Crystal & Space group & System & Method & Result & measured \\
\hline
KBaI3 & P4/mbm & - & WC & E_f -1.9 eV/atom & - \\
B2 TiRu & Pm-3m & - & MACE-MPA-0 (machine-learned potential) & volume per atom 15 Å3/atom & volume 14.42 Å³/atom (diffraction) \\
CoCu5Sn6 & P-3m1 & +1% uniaxial strain along [1-100] & PET-OMat-S (machine-learned potential) & volume per atom 19 Å3/atom & - \\
cubic Y2O3 & Ia-3 & - & DFT-PBE & calculated direct gap E_g,dir 4.214 eV & band gap 5.6 eV (cubic) \\